{"compound": "rock-salt ZrN", "space_group": "Fm-3m", "system": "at 2.5 GPa", "method": "DFT-r2SCAN", "intrinsic resistivity at 300 K [μΩ cm]": 14, "experimental value": "ZrN (NaCl type, Fm-3m) at ambient pressure: resistivity = 13.6 μΩ cm (298 K)"}
{"compound": "ZrVWC2", "space_group": "#160", "method": "DFT-PBEsol", "intrinsic resistivity at 300 K [μΩ cm]": 21}
{"compound": "LaMgBN", "space_group": "P4/nmm", "method": "DFT-PBEsol", "intrinsic resistivity at 300 K [μΩ cm]": 25}
{"compound": "rock-salt tantalum monocarbide", "system": "at p = 15 GPa", "method": "DFT-r2SCAN", "intrinsic resistivity at 300 K [μΩ cm]": 15, "experimental value": "TaC (Fm-3m) at ambient pressure: resistivity = 25 μΩ cm (298 K)"}
{"compound": "K", "space_group": "Im-3m", "system": "-2.4% biaxial strain in the (110) plane, other dimensions held", "method": "DFT-r2SCAN", "intrinsic resistivity at 300 K [μΩ cm]": 3, "experimental value": "unstrained K (Im-3m): resistivity = 6.15 μΩ cm (DC)"}
{"compound": "Hf2Ge", "space_group": "#140", "system": "+2.4% biaxial (001) strain at constant perpendicular cell length", "method": "DFT-PBEsol", "remark": "doubtful", "intrinsic resistivity at 300 K [μΩ cm]": 30, "experimental value": "unstrained Hf2Ge (I4/mcm): resistivity = 40 μΩ cm (polycrystal, 293 K, four-probe)"}
{"compound": "HfNbC2", "space_group": "#123", "system": "1/1 superlattice", "method": "DFT-PBEsol", "intrinsic resistivity at 300 K [μΩ cm]": 19}
{"compound": "MgCu2-type ZrZn2", "method": "DFT-r2SCAN", "remark": "doubtful", "intrinsic resistivity at 300 K [μΩ cm]": 89}
{"compound": "Pt (platinum)", "space_group": "#225", "system": "at p = 6 GPa", "method": "DFT-r2SCAN", "intrinsic resistivity at 300 K [μΩ cm]": 9, "experimental value": "Pt (Fm-3m) at ambient pressure: resistivity = 9.8 μΩ cm (annealed)"}
{"compound": "rutile-type iridium dioxide", "method": "DFT-r2SCAN", "intrinsic resistivity at 300 K [μΩ cm]": 9, "experimental value": "resistivity = 49 μΩ cm (rutile, 300 K)"}
{"compound": "L1₁-ordered PtCu", "method": "DFT-r2SCAN", "intrinsic resistivity at 300 K [μΩ cm]": 3}
{"compound": "hcp Y", "space_group": "P63/mmc", "method": "DFT-r2SCAN", "intrinsic resistivity at 300 K [μΩ cm]": 61, "experimental value": "resistivity = 59.6 μΩ cm (polycrystal, 295 K, handbook value)"}
{"compound": "hcp cadmium metal", "system": "biaxial ε∥ = +1.5%, (10-10) plane", "method": "DFT-PBEsol", "intrinsic resistivity at 300 K [μΩ cm]": 10, "experimental value": "unstrained Cd (P63/mmc): resistivity = 7.5 μΩ cm (291 K, approximate value)"}
{"compound": "Pd", "space_group": "Fm-3m", "method": "DFT-PBEsol", "intrinsic resistivity at 300 K [μΩ cm]": 8, "experimental value": "resistivity = 10.8 μΩ cm (bulk value)"}
{"compound": "MoPt", "space_group": "#51", "method": "DFT-PBEsol", "intrinsic resistivity at 300 K [μΩ cm]": 21}
{"compound": "AlCu", "space_group": "#194", "method": "DFT-PBEsol", "intrinsic resistivity at 300 K [μΩ cm]": 8, "experimental value": "AlCu (body-centered orthorhombic): resistivity = 11.4 μΩ cm"}